Calculated properties

When a Cl-on-Te substitution (site 3 of 8) in ordered Cd$_{0.875}$Zn$_{0.125}$Te [#156] (1 in 24) is calculated with LDA (remark: doubtful: it includes the strain energy of another functional's geometry), the substitution energy E$_{sub}$ is 0.10 eV.
When SrIn$_{2}$Ge$_{2}$O$_{8}$ [#147] is calculated with PBEsol, the cell volume per atom is 16.9 A^3/atom.
When the (100) surface of YAuO [P4/nmm] (7.6 Å film) is calculated with HSE06, the calculated energy band gap is 0.87 eV.
We ran r2SCAN on the (110) face of NiAu$_{2}$Zn [#99] (8.1 Å film) and found that its average distance from each atom to its closest neighbor is 2.504 Å, its slab thickness between the outermost nuclei is 6.415 Å and its minimum interatomic distance is 2.364 Å.
We ran r2SCAN on Rb2K2BeAs2 [R-3m] and found that its E$_{form}$ is -0.55 eV atom⁻¹.
When CaRh$_{2}$Al$_{2}$ [#127] is calculated with BEEF-vdW, the calculated energy band gap is 0.00 eV.
When Ca$_{3}$Sn [#194] is calculated with r2SCAN, the unit-cell edge length a is 7.165 Å, the c-axis lattice parameter is 5.607 Å, the density is 3.183 g/cc, the average distance from each atom to its closest neighbor is 3.442 Å and the minimum interatomic distance is 3.442 Å.
We ran BEEF-vdW on Ba$_{2}$AuO$_{2}$I [#166] and found that its calculated lowest direct bandgap is 2.539 eV.
We ran BEEF-vdW on SbP$_{3}$ [#160] and found that its near-Fermi-level density of states (DOS, window half-width ≈ 0.4 eV) is 0.198 states/eV per atom.
When Y$_{2}$GaGe$_{2}$ [#12] is calculated with HSE06, the calculated energy band gap is 0.00 eV.
When Ta$_{4}$NbFe [#12] is calculated with HSE12s, the near-Fermi-level density of states (DOS, window half-width ≈ 0.4 eV) is 0.780 states/eV per atom, the spin polarisation near the Fermi level is -8.86 % and the largest local magnetic moment (spin contribution) is 3.390 μB.
When the (100) surface of Ni3Ge [I4/mmm] (7.2 Å film) is calculated with WC (remark: doubtful: it includes the strain energy of another functional's geometry), the surface energy is 2.10 J m⁻².
When the (001) face of protactinium(IV) chloride (PaCl$_{4}$) [#141] (5.6 Å film) is calculated with PBEsol+SOC (remark: doubtful), the surface energy is 0.12 J m⁻².
When a neutral Ba antisite on the In site (site 3 of 3) in BaAg$_{6}$In$_{6}$ [#12] (26-atom cell) is calculated with SOGGA, the near-Fermi-level density of states (DOS, window half-width ≈ 0.4 eV) is 0.363 states/eV per atom.
We ran optPBE-vdW on the (11$\bar{2}$0) face of KLuO$_{2}$ [#194] (6.7 Å film) (remark: doubtful: it includes the strain energy of another functional's geometry) and found that its surface energy is 1.16 J m⁻².
When the (11$\bar{2}$0) face of KBiSe$_{2}$ [#160] (6.3 Å film) is calculated with HSE06, the calculated energy band gap is 1.82 eV. In experiments on KBiSe2 (R-3m), the optical gap is 1.09 eV (at room temperature, by diffuse reflectance, on a powder).